Calculations on CdSiS$_{2}$ (space group P$\bar{6}$m2, hexagonal) with rSCAN yield a theoretical band gap E$_{g}$ of 0.0 eV.
With PBEsol, we obtain for CrNbS$_{2}$O$_{10}$ (space group P4, tetragonal) a theoretical band gap E$_{g}$ of 0.0 eV.
With PBE, we obtain for Ge$_{2}$Y$_{2}$Te$_{5}$ (space group P$\bar{3}$m1, trigonal) a theoretical band gap E$_{g}$ of 0.9 eV.
With BLYP, we obtain for InScN$_{2}$ (space group P3m1, trigonal) a theoretical band gap E$_{g}$ of 1.3 eV.
Calculations on In$_{2}$O$_{3}$ (space group C2/m, monoclinic) with PBEsol yield a theoretical band gap E$_{g}$ of 0.8 eV. Measurements on In2O3 (Ia-3) find a band gap of 2.7 eV.
Calculations on Pd$_{3}$PtGe$_{2}$Sn$_{2}$ (space group Pm, monoclinic) with RPBE yield a theoretical band gap E$_{g}$ of 0.0 eV.
Calculations on a 2D form of Zr$_{2}$S$_{2}$SeTe (+1.5% biaxial strain in its plane) with PBE yield a theoretical band gap E$_{g}$ of 0.2 eV.
Calculations on ideal β-cristobalite GeO$_{2}$ with LDA (remark: doubtful) yield a theoretical band gap E$_{g}$ of 2.7 eV. In experiments on GeO2 (rutile, P42/mnm), the band gap is 4.68 eV (10 K, optical absorption).
With PBE0@PBE, we obtain for Cs$_{2}$NaLuCl$_{6}$ double perovskite a theoretical band gap E$_{g}$ of 7.4 eV.
With PBEsol, we obtain for In$_{2}$NAs (space group P$\bar{4}$m2, tetragonal) (on the lattice of In2NP) a theoretical band gap E$_{g}$ of 0.0 eV.
Calculations on hexagonal CsCdBr$_{3}$ with PBE yield a theoretical band gap E$_{g}$ of 2.9 eV. Experimentally, it has an optical gap of 4.1 eV (experimental value quoted from earlier work).
Calculations on LaLuO3 (space group P3m1) (+1.5% biaxial strain in the (0001) plane, other dimensions held) with GW (G0W0 from PBE) (remark: doubtful) yield a theoretical band gap E$_{g}$ of 5.3 eV. Experimentally, LaLuO3 (Pnma) has an optical gap of 5.6 eV (at an unstated temperature, on a single crystal).
Calculations on alpha-GaF$_{3}$ with r2SCAN yield a theoretical band gap E$_{g}$ of 6.1 eV. In experiments on it, the band gap is 9.8 eV.
With PBE, we obtain for Fe5Pt3Ni2 (space group P4/mmm) (at 2.5 GPa) a theoretical band gap E$_{g}$ of 0.0 eV.
Calculations on TaNb2C3 (space group P-3m1) with r2SCAN yield a theoretical band gap E$_{g}$ of 0.0 eV.
With PBE, we obtain for scheelite-type YCrO$_{4}$ (-1% biaxial strain in the (001) plane) a theoretical band gap E$_{g}$ of 0.0 eV.
Calculations on GeHfO$_{4}$ (space group F$\bar{4}$3m, cubic) with PBE yield a theoretical band gap E$_{g}$ of 4.6 eV.
Calculations on InSe (space group Pnnm, orthorhombic) (started as P21/c) with LDA (remark: doubtful) yield a theoretical band gap E$_{g}$ of 0.1 eV. Measurements on InSe (phase not stated) find a band gap of 1.2 eV (direct, bulk).
With HSE06, we obtain for Ba2ZrTiO6 (space group Fm-3m) (+0.8% biaxial strain in the (110) plane) a theoretical band gap E$_{g}$ of 3.8 eV. Experimentally, unstrained Ba2ZrTiO6 (alloy, Pm-3m) has a band gap of 3.3 eV (diffuse reflectance).
With PBEsol, we obtain for SnWO$_{5}$ (space group Cm, monoclinic) (at 5 GPa) a theoretical band gap E$_{g}$ of 2.1 eV.
With LAK, we obtain for AgCuPdSb (space group F$\bar{4}$3m, cubic) a theoretical band gap E$_{g}$ of 0.0 eV.
Calculations on NiAs (space group P63/mmc) (started as wurtzite) with revPBE yield a theoretical band gap E$_{g}$ of 0.0 eV. As measured, NiAs (niccolite, P63/mmc) has a band gap of 0 eV (metallic, no gap).
Calculations on PdCu$_{2}$O$_{4}$ (space group I4$_{1}$/a, tetragonal) (on the lattice of NiCu2O4) with HSE06 yield a theoretical band gap E$_{g}$ of 0.0 eV.
Calculations on a 2D form of H$_{2}$MnO$_{2}$ (+1% biaxial strain in its plane) with HSE06 yield a theoretical band gap E$_{g}$ of 1.9 eV.
With r2SCAN+D3(BJ), we obtain for WSnS$_{4}$ (space group P$\bar{6}$m2, hexagonal) a theoretical band gap E$_{g}$ of 0.1 eV.
With PBEsol, we obtain for PtAs2 (space group I4/mmm) a theoretical band gap E$_{g}$ of 0.0 eV. In experiments on PtAs2 (Pa-3), the band gap is 0.8 eV (polycrystal, thermal gap, approximate, sintered sample, from 700-1000 K data, resistivity vs temperature).
Calculations on MgZnTe$_{2}$ (space group R3m, rhombohedral) (at 1.5 GPa) with r2SCAN yield a theoretical band gap E$_{g}$ of 2.0 eV.
Calculations on Li$_{4}$CaZnSn$_{2}$ (space group R$\bar{3}$m, rhombohedral) (on the lattice of Li4CaCdSn2) with PBE yield a theoretical band gap E$_{g}$ of 0.0 eV.
With PBEsol, we obtain for Mg$_{6}$LuSc (space group P$\bar{6}$m2, hexagonal) (+3.6% shear strain between [11-20] and [0001]) a theoretical band gap E$_{g}$ of 0.0 eV.
Calculations on HfAuTeSe (space group R3m, rhombohedral) (at 8 GPa) with PBE yield a theoretical band gap E$_{g}$ of 0.0 eV.
With WC, we obtain for Li$_{2}$S (space group Pn$\bar{3}$m, cubic) a theoretical band gap E$_{g}$ of 2.8 eV.
Calculations on Ge$_{2}$SSe (space group Pmc2$_{1}$, orthorhombic) with LDA yield a theoretical band gap E$_{g}$ of 0.5 eV. In experiments on Ge2SSe (alloy, Pnma), the band gap is 1.38 eV (polarised absorption and photoreflectance).